DFT results

A S substitutional on Se in Ga2Se2Te (I41md, no. 109) (1 of 12 replaced) was studied in r2SCAN meta-GGA, where its lattice constant a equals 7.322 Å, its lattice parameter c equals 10.76 Å, its average of the 3 shortest interatomic distances from the doping site equals 2.338 Å and its change in average atomic volume equals -1.024 %.

Within r2SCAN meta-GGA, a Zr substitutional on Al in β-cobalt aluminide (1 of 16 replaced) is found to have a lattice constant a of 2.849 Å, an average of the 8 shortest interatomic distances from the doping site of 2.521 Å and a change in average atomic volume of 2.796 %.

Within r2SCAN meta-GGA, Fe4Co4PtNi (P4mm, no. 99) is found to have a lattice constant a of 2.844 Å and a lattice parameter c of 14.52 Å.

Ba2LaHfO6 (C2/m) was studied in r2SCAN meta-GGA, where its lattice constant a equals 10.65 Å, its unit-cell parameter b equals 6.148 Å and its lattice parameter c equals 6.223 Å.

Within r²SCAN+D3(BJ), black phosphorus is found to have a lattice constant a of 3.296 Å, a unit-cell parameter b of 10.62 Å, a lattice parameter c of 4.443 Å, a density of 2.647 g/cm^3, an avg. NN distance rNN of 2.208 Å and an average distance from P to its 3 nearest neighbors of 2.220 Å. Experimentally, it has a = 3.313, b = 10.473, c = 4.374 Å (orthorhombic black phosphorus (A17), neutron powder diffraction, on the paper's own axes) and a density of 2.69 g/cm³ (orthorhombic black).

Within r²SCAN+D3(BJ), Sb substituting for Te (site 4 of 4) in TaV3Te8 (P-6m2) (1 in 24) is found to have a lattice constant a of 3.659 Å, a lattice parameter c of 27.01 Å, an average of the 3 shortest interatomic distances from the doping site of 2.788 Å and a change in average atomic volume of 0.452 %.

Within r2SCAN meta-GGA, TiMnAl2 (P4/mmm) is found to have a lattice constant a of 2.797 Å and a lattice parameter c of 7.653 Å.

Pt substituting for Pd in ZrPdIn5 (P4/mmm) (1 in 4) was studied in r2SCAN meta-GGA, where its lattice constant a equals 4.630 Å, its lattice parameter c equals 7.236 Å, its average of the 8 shortest interatomic distances from the doping site equals 2.776 Å and its change in average atomic volume equals -0.021 %.

silver antimony telluride (I41/amd, no. 141) was studied in r2SCAN meta-GGA (remark: doubtful: the k-mesh, or the interpolation on it, may be too coarse), where its lattice constant a equals 8.660 Å and its lattice parameter c equals 12.13 Å.

Se substituting for Cl in BaH2O7Cl2 (C2/c) (1 in 4) was studied in HSE06 hybrid DFT, where its lattice constant a equals 12.79 Å, its unit-cell parameter b equals 8.047 Å, its lattice parameter c equals 9.000 Å, its average of the 3 shortest interatomic distances from the doping site equals 1.646 Å and its change in average atomic volume equals 1.959 %.

Sr substituting for Y (site 2 of 4) in Y4Sc3InN8 (Imm2) (1 in 8) was studied in r2SCAN meta-GGA, where its lattice constant a equals 4.774 Å, its unit-cell parameter b equals 4.775 Å, its lattice parameter c equals 18.94 Å, its average of the 6 shortest interatomic distances from the doping site equals 2.481 Å and its change in average atomic volume equals 1.620 %.

Within r2SCAN meta-GGA, Sn2AsTe (P-3m1) is found to have a lattice constant a of 4.214 Å and a lattice parameter c of 21.62 Å.

Within DFT (PBEsol), a Cu substitutional on Ni in Ni2InO4 (I41/amd, no. 141) (1 of 8 replaced) (remark: doubtful) is found to have a lattice constant a of 5.987 Å, a lattice parameter c of 8.470 Å, an average of the 6 shortest interatomic distances from the doping site of 2.043 Å and a change in average atomic volume of 0.431 %.

Within r2SCAN meta-GGA, Zn2In2O5 (R3m, no. 160) is found to have a lattice constant a of 3.433 Å and a lattice parameter c of 34.10 Å.

NaBa3Ru2O9 (P-3m1, no. 164) was studied in r2SCAN meta-GGA, where its lattice constant a equals 5.743 Å and its lattice parameter c equals 7.101 Å.

Mg substituting for Cu (site 1 of 2) in Cu2NiSnO4 (P2/m) (1 in 8) was studied in r2SCAN meta-GGA, where its lattice constant a equals 5.350 Å, its unit-cell parameter b equals 3.165 Å, its lattice parameter c equals 6.071 Å, its average of the 2 shortest interatomic distances from the doping site equals 1.901 Å and its change in average atomic volume equals 1.441 %.

Within r2SCAN meta-GGA, an In substitutional on Zn in Sc2RuZn2 (I4/mmm, no. 139) (1 of 10 replaced) is found to have a lattice constant a of 3.227 Å, a lattice parameter c of 16.65 Å, an average of the 4 shortest interatomic distances from the doping site of 2.775 Å and a change in average atomic volume of 2.358 %.

Ta3Nb2Au (P4/mmm, no. 123) was studied in r2SCAN meta-GGA, where its lattice constant a equals 3.354 Å and its lattice parameter c equals 9.537 Å.

A Re substitutional on Mn in Ca3Mn2O7 (Cmc21, no. 36) (1 of 8 replaced) was studied in r2SCAN meta-GGA (remark: not the ground state), where its lattice constant a equals 19.16 Å, its unit-cell parameter b equals 5.355 Å, its lattice parameter c equals 5.346 Å, its average of the 6 shortest interatomic distances from the doping site equals 1.898 Å and its change in average atomic volume equals 3.295 %.

A Mn substitutional on Ti (site 1 of 2) in TaTi3C4 (Cmmm, no. 65) (1 of 12 replaced) was studied in DFT (PBEsol), where its lattice constant a equals 6.099 Å, its unit-cell parameter b equals 8.637 Å, its lattice parameter c equals 3.060 Å, its average of the 6 shortest interatomic distances from the doping site equals 2.114 Å and its change in average atomic volume equals -1.017 %.

A Sn substitutional on Al in H6AlO4I (C2/c, no. 15) (1 of 4 replaced) was studied in HSE06 hybrid DFT, where its lattice constant a equals 9.692 Å, its unit-cell parameter b equals 14.52 Å, its lattice parameter c equals 5.373 Å, its average of the 6 shortest interatomic distances from the doping site equals 2.246 Å and its change in average atomic volume equals 6.766 %.

Within r2SCAN meta-GGA, Y substituting for Lu in LiLuNiSn (F-43m) (1 in 8) is found to have a lattice constant a of 6.433 Å, an average of the 8 shortest interatomic distances from the doping site of 2.811 Å and a change in average atomic volume of 0.639 %.

ScAgZnAl (F-43m, no. 216) was studied in r2SCAN meta-GGA, where its lattice constant a equals 6.466 Å, its density equals 6.024 g/cm^3, its avg. NN distance rNN equals 2.800 Å and its smallest interatomic separation equals 2.800 Å.

MnFe6Pt2Ni (P4mm, no. 99) was studied in DFT (PBEsol) (remark: doubtful), where its lattice constant a equals 2.655 Å and its lattice parameter c equals 16.87 Å.